| Crystal | Space group | System | Theory | Remark | Result | observed |
|---|---|---|---|---|---|---|
| Co6Fe4NiPt | Fmm2 | - | SevenNet-l3i5 (machine-learned potential) | - | volume 11 Å³ per atom | - |
| GaVC2 | R3m | neutral carbon-site vacancy (v_C) (next to 1 Ga and 3 V), 28-atom cell | DFT-PBE | - | mean outward shift of the defect site's first shell of neighbours 0.003 Å; largest shift of a host atom 0.082 Å | - |
| SnGe2S3(11-20) | P3m1 | 3.8 Å film | DFT-PBE | - | electron affinity 3.7 eV | - |
| HfZrO4 | P-4m2 | neutral O vacancy (next to 2 Zr), 24-atom cell, from the pure elements | r²SCAN+rVV10 | doubtful: it includes the strain energy of another functional's geometry | formation energy 6.6 eV | - |
| L12 Fe3Pd | - | - | PET-OMat-S (machine-learned potential) | - | volume 13 Å³ per atom | volume 13.91 Å³/atom (diffraction) |
| AlVC2 | R3m | neutral hydrogen in an interstitial position (H_i), 28-atom cell | revPBE | - | theoretical widest gap near the Fermi level 0.944 eV; theoretical gap between filled and empty levels 0.000 eV | - |
| Na5C3N6 | Im-3m | - | RPBE | doubtful: the average over energy may be far from the value at the Fermi level itself, and can even change the other way | density of states within about 0.4 eV of the Fermi level 0.366 states/eV per atom | - |
| B1 AlN(110) | - | 22.9 Å film | PET-OMat-S (machine-learned potential) | - | surface energy 3.1 J/m² | - |
| CdBr2 | - | two-dimensional crystal | WC | - | ionization energy 7.2 eV | - |
| ordered Ta0.5Nb0.5As0.5P0.5 | Imm2 | - | DFT-PBEsol | - | density of states within about 0.4 eV of the Fermi level 0.217 states/eV per atom | - |
| In4Ga2Se5S | Cm | sheet, 1 layer | HSE06@PBE | - | theoretical band gap 2.4 eV | - |
| Co3V2Si4 | P-3m1 | neutral silicon interstitial (Si_i), 36-atom cell | DFT-PBEsol | - | largest shift of a host atom 2.276 Å | - |
| YSeH(11-20) | P-6m2 | 3.8 Å film | DFT-PBEsol | - | electron affinity 4.7 eV | - |
| GaBPAs | P3m1 | neutral antisite arsenic on the boron sublattice (As_B), 36-atom cell, from the pure elements | DFT (r2SCAN) | - | formation energy 0.9 eV | - |
| Y4HfZr3O14 | R-3m | - | DFT-PBE | - | electron effective mass 0.71 electron masses | - |
| Mn2RuGe | Ama2 | - | PET-OMat-S (machine-learned potential) | without LO-TO splitting | highest zone-center phonon 282 cm⁻¹ | - |
| InAl2P2As(11-20) | P3m1 | 6.0 Å film | DFT-PBEsol | - | ionization energy 5.5 eV | - |
| orthorhombic Bi2Se3 | - | two-dimensional crystal, 2 layers | r²SCAN+D3(BJ) | - | cleavage energy 0.5 J/m² | - |
| CdHgSSe | P3m1 | (11-20) surface, 4.2 Å film | DFT (LDA) | - | ionization energy 5.9 eV | - |
| NiAs2 | - | (111)-oriented slab, about 10 Å thick, with P for the outermost As | DFT-PBEsol | - | density of states within about 0.2 eV of the Fermi level 0.387 states/eV per atom | - |
| orthorhombic NiGe(001) | Pnma | 8.6 Å film | DFT-PBEsol | doubtful | density of states within about 0.2 eV of the Fermi level 0.488 states/eV per atom | - |
| magnesite (MgCO3) | - | boron at the carbon position (B_C), 25% B | AM05 | - | net spin moment of the cell 1 μB; largest spin moment on one atom 0.298 μB | - |
| Ge5C3 | P-43m | - | DFT-PBEsol | - | volume 14 Å³ per atom | - |
| PdNiInSb | Pmn21 | (100) surface, 5.5 Å film | optB88-vdW | - | density of states within about 0.2 eV of the Fermi level 0.573 states/eV per atom | - |